Computed values

Q: What does DFT (r2SCAN) give for AgNa$_{3}$C$_{2}$O$_{6}$ (space group No. 187)?
A: The E$_{form}$ is -1.62 eV per atom.

Q: What does DFT (PBE) give for NbSiC$_{2}$ (space group No. 156) (remark: doubtful: it includes the strain energy of another functional's geometry)?
A: The E$_{form}$ is -0.03 eV per atom.

Q: What does PET-OMAD-S (machine-learned potential) give for an atomically thin sheet of Sc2SeTeS?
A: The E$_{form}$ is -1.54 eV per atom.

Q: What does DFT (PBE) give for Pt2GeSi (space group Pmc21) (remark: doubtful: it includes the strain energy of another functional's geometry)?
A: The E$_{form}$ is -0.50 eV per atom.

Q: What does AM05 give for L10 FePt (remark: doubtful: it includes the strain energy of another functional's geometry)?
A: The E$_{form}$ is -0.20 eV per atom.
As measured, it has a formation enthalpy of -45.9 kJ/mol (give or take 0.02).

Task: estimate the DFT (r2SCAN) result for SnZrS$_{4}$ (space group No. 74).
Answer: E$_{form}$ -1.10 eV per atom

Q: What does DFT (PBE) give for TiSO (space group No. 65) (remark: doubtful: it includes the strain energy of another functional's geometry)?
A: The E$_{form}$ is -2.00 eV per atom.

Task: estimate the PET-OMat-S+D3(BJ) (machine-learned potential) result for MgCd$_{2}$Se$_{3}$ (space group No. 119).
Answer: E$_{form}$ -0.77 eV per atom